First-principles data

formula & space group & system & functional & remark & result & expt. \\
\hline
Ta2W3Ni & R-3m & - & r2SCAN & doubtful & phonon contribution to the basal-plane electrical resistivity at room temperature 73.51 μΩ-cm; c-axis electron-phonon resistivity at room temperature 114.5 μΩ-cm; e-ph coupling constant 1.030; 300 K electron mean free path 1.273 nm & - \\
In5AlN3P3 & P3m1 & - & HSE06 & without LO-TO splitting & highest-frequency Γ mode without LO–TO splitting 706 cm^-1 & - \\
SnHf2S2Se4 & C2 & - & optB86b-vdW & doubtful: the gap is so narrow that the bands may be crossed or inverted & theoretical band gap 0.09 eV & - \\
RhPt5 & P2/m & - & LDA (VWN) & - & electronic density of states near the Fermi level (within about 0.4 eV) 1.582 states/eV per atom & - \\
MgZn2Se2Te & Cm & - & PET-OMAD-S (machine-learned potential) & - & average volume per atom 25.5 A^3/atom & - \\
Mg2LiInS4 & I-42m & - & TASK & - & effective mass of electrons 0.54 m₀ & - \\
Sr2MgWO6 & P-1 & - & PET-OMAD-S (machine-learned potential) & - & average volume per atom 12.3 A^3/atom & - \\
P2S & P21/m & - & rev-vdW-DF2 & - & bulk modulus K 32 GPa & - \\
YAlCO & P6_3mc & - & PBEsol & - & bulk modulus K 162 GPa & - \\
TiMoSi3C5 & P3m1 & under biaxial strain of -1% in the (0001) plane & PET-OMat-S (machine-learned potential) & - & strain energy 2.549 meV atom⁻¹; mean in-plane normal stress in the tension-positive convention -3.576 GPa & - \\
K4ZnSb2 & R-3m & - & r2SCAN & - & average volume per atom 42.8 A^3/atom & - \\
Ca3PbGa4O10 & P1 & - & r2SCAN & - & shear sound speed (polycrystalline) 3.280 km/s; θ_D from elastic constants 470.8 K & - \\
Zr5Ir & Cmmm & - & r2SCAN+SOC & - & heat of formation -0.25 eV atom⁻¹ & - \\
Te & R-3 & - & r2SCAN & without LO-TO splitting & highest-frequency Γ mode without LO–TO splitting 138 cm^-1 & Te (P3121): highest zone-centre phonon = 141.2 cm⁻¹ (powder, Raman) \\
RbHO & Cmc2_1 & - & r2SCAN & - & cell parameter a 4.119 Å; b 10.83 Å; cell length c 4.220 Å; calculated density 3.615 g/cm3; average distance from each atom to its closest neighbor 1.585 Å & a = 4.111, b = 10.991, c = 4.197 Å (15 K, neutron powder diffraction, on the paper's own axes); RbHO (P21/m): density = 3.203 g/cm³ (284 K) \\
Be3HgS4 & P-43m & - & PBEsol & - & m_h* (harmonic average over directions) 0.542 m₀; Hill shear modulus 39.90 GPa; isotropic Young's modulus in the Voigt–Reuss–Hill (VRH) scheme 103.7 GPa; maximum phonon frequency at Γ (simulation cell) 554.8 cm^-1; ΔH_mix relative to BeS (F-43m) and HgS (F-43m) 99.38 meV atom⁻¹; Poisson's ratio from the Hill-averaged bulk and shear moduli 0.299 & - \\
ScTiIr2 & Cmmm & - & HSE06 & doubtful: it includes the strain energy of another functional's geometry & heat of formation -1.08 eV atom⁻¹ & - \\
PbGe & Cm & 3 GPa & PBEsol & - & average volume per atom 29.4 A^3/atom & - \\
BaLa2Ag & P4mm & - & r2SCAN+SOC & - & average volume per atom 36.8 A^3/atom & - \\
S & P3_221 & [1-100], [11-20] shear strain component = +2.4% & rVV10 & without LO-TO splitting & highest-frequency Γ mode without LO–TO splitting 472 cm^-1 & unstrained S (orthorhombic S8, Fddd): highest zone-centre phonon = 470 cm⁻¹ (powder, Raman) \\
Y3ScC2 & R-3m & - & MS-B86bl & - & heat of formation -0.40 eV atom⁻¹ & - \\
PbZn4SeTe4 & R3m & - & LDA & - & effective mass of electrons 0.69 m₀ & - \\
Cs4TlBr5 & I4 & - & PBEsol & - & average volume per atom 44.3 A^3/atom & - \\
BeO & Fm-3m & - & HISS+SOC & - & theoretical band gap 11.70 eV & BeO (wurtzite, P63mc): band gap = 10.6 eV \\
Mg4ZnO5 & R-3m & - & TASK & - & m_h* (harmonic average over directions) 1.346 m₀ & - \\
Sc2Zn & Cmcm & - & r2SCAN+SOC & - & electronic density of states near the Fermi level (within about 0.2 eV) 0.966 states/eV per atom & - \\
HfSn2S4Se2 & P-3m1 & - & rev-vdW-DF2 & - & frequency of the lowest Γ-point optical mode (negative values denote imaginary frequencies) 21.90 cm^-1 & - \\
Sc4S3O5 & Cm & - & SevenNet-0 (machine-learned potential) & doubtful: the cell and its end members may not have kept one structure & ΔH_mix relative to ScO2 (C2/m) and ScS2 (C2/m) -95.50 meV atom⁻¹ & - \\
TiAu2 & I4/mmm & under biaxial strain of -2.4% in the (100) plane & MACE-MPA-0 (machine-learned potential) & - & average volume per atom 17.1 A^3/atom & unstrained TiAu2 (I4/mmm): volume = 16.74 Å³/atom (diffraction) \\
ZrAl2 & P6/mmm & - & HSE06 & - & electronic density of states near the Fermi level (within about 0.4 eV) 0.346 states/eV per atom & - \\
Li2H4O2BrI & Pmm2 & uniaxial [001] strain of -1% & r2SCAN+D3(BJ) & - & average volume per atom 13.8 A^3/atom & - \\
ZrFeIrIn & F-43m & - & PBEsol & - & frequency of the lowest Γ-point optical mode (negative values denote imaginary frequencies) 172.7 cm^-1 & - \\